Calculated properties

PBE gives a sheet of S6 Sn2 Zr1 a CBM depth below vacuum of 5.7 eV.

When AlN (wurtzite, P63mc) is measured, the electron affinity is 1.9 eV (298 K). SCAN gives the w-aluminum nitride(10-10) surface (10.8 Å slab) a CBM depth below vacuum of 2.8 eV.

When Al2O3 (amorphous) is measured, the electron affinity is 3 eV. r2SCAN+D3(BJ)-ATM gives the theta-alumina(100) surface (5.8 Å slab) a CBM depth below vacuum of 2.1 eV.

PBEsol predicts that the Cs2 Pt3 S2 Se2(110) surface (space group Fmm2, #42) (5.6 Å slab) has a CBM depth below vacuum of 3.1 eV.

PBE gives the (11-20) surface of CdZnSe2 (space group P3m1) (8.3 Å film) a CBM depth below vacuum of 4.0 eV.

When CdS (wurtzite, P63mc) is measured, the electron affinity is 4.73 eV. PBE gives the (10-10) surface of CdS (space group P63mc) (7.3 Å film) a CBM depth below vacuum of 4.5 eV.

PBEsol predicts that the ordered Mg0.5Zn0.5O(11-20) surface (space group P3m1, #156) (8.2 Å slab) has a CBM depth below vacuum of 3.6 eV.

r2SCAN+rVV10 gives a sheet of Sb2S3 (space group R-3m) (3 layers) a CBM depth below vacuum of 5.1 eV.

HSE06@PBE predicts that the Br1 O2 Pb1 Sb1(100) surface (space group I4mm, #107) (5.9 Å slab) has a CBM depth below vacuum of 3.9 eV.

Experimentally, GeSe (Pnma) has an electron affinity of 4.27 eV (ionisation energy less the band gap). HSE06@PBE predicts that a sheet of orthorhombic germanium selenide (layer count 2) has a CBM depth below vacuum of 3.3 eV.

PBEsol gives a (010) film of ordered Sn0.5Si0.5O2 (t_film ≈ 10 Å, surface ∥ parent {110}_tet) a CBM depth below vacuum of 5.9 eV.

RPBE gives a (001)-oriented surface of HfSe2 (hafnium diselenide) (space group P21/c, #14) (6.6 Å slab) a CBM depth below vacuum of 4.5 eV.